Simulation summary

As measured, undoped Ta2O5 (phase not stated) has a band gap of 4.0 eV. SG4 gives Sn_{Ta} in orthorhombic ditantalum pentoxide (Ta₂O₅) (space group Pmmn, #59) (25% Sn doping) a calculated maximum gap around the Fermi energy of 2.179 eV and a calculated occupied-unoccupied gap of 0.000 eV.

LDA gives Sb_{Se} (site 2 of 3) in trigonal ZrMoSe₃Te (space group P3m1, #156) (1/12 substitution) (remark: doubtful: it includes the strain energy of another functional's geometry) an energy of substitution of 1.61 eV.

r2SCAN+D3(BJ)-ATM gives trigonal La₃PdSn₃Ge₂ (space group P31m, #157) a DOS near EF (about ±0.4 eV) of 0.569 states/eV per atom.

r2SCAN gives a rhombohedral NiAgF₂(11-20) slab (space group R-3m, #166) (7.3 Å thick film) (remark: doubtful) a DOS near EF (about ±0.2 eV) of 0.349 states/eV per atom and a spin polarisation of the electronic states near the Fermi level of -74.09 %.

HSE06 gives a (010)-oriented film of strontium tungsten oxide (SrWO₄) (≈12-Å-thick layer, indices in the ordered crystal's lattice basis) a calculated E_gap of 5.42 eV.

optB88-vdW predicts that monoclinic Pt₅Ni₃Ge₇Si (space group Pm, #6) has a DOS near EF (about ±0.4 eV) of 0.322 states/eV per atom.

Experiment gives Rb2PdH4 (P42/mnm) a volume of 20.60 Å³/atom (diffraction). mBEEF gives tetragonal Rb₂PdH₄ (space group P4₂/mnm, #136) a volume of 21.9 Å³/atom.

LDA predicts that Vac_{Br}⁰ (2-fold site) in rhombohedral CsLaIn₂Br₆ (space group R3, #146) (30-site supercell) has a total spin moment per cell of 1 μB and a maximum atom-resolved spin moment of 0.384 μB.

r2SCAN+rVV10 gives Mn_{Ni} in L21 MgNi₂Sb (1/16 substitution) a DOS near EF (about ±0.4 eV) of 0.419 states/eV per atom, a spin polarisation of the electronic states near the Fermi level of 0.95 %, a total spin moment per cell of 3.691 μB and a maximum atom-resolved spin moment of 3.622 μB.

r2SCAN+D3(BJ) predicts that trigonal ZrTi₃Se₈ (space group P-3m1, #164) has a ΔHf of -1.36 eV atom⁻¹.

PBEsol gives a hexagonal ScCuGe(10-10) slab (space group P-62m, #189) (16.7 Å thick film) a specific surface energy of 1.88 J/m².

HSE06 gives a tetragonal LaNi₂SnP(100) slab (space group P4/nmm, #129) (4.3 Å thick film) (remark: doubtful: it includes the strain energy of another functional's geometry) a specific surface energy of 1.06 J/m².